Simulation summary

Crystal  Space group  Method  Atomic volume [Å^3/atom]  measured
AgAlSeS  Pna21  r2SCAN+rVV10  22.6  -
K2BiS2  P21/c  r2SCAN+rVV10  32.2  -
Cs4In3AlTe8  Cc  r2SCAN+rVV10  42.0  -
argutite (germania)  -  r2SCAN+rVV10  9.2  volume 9.21 Å³/atom (diffraction)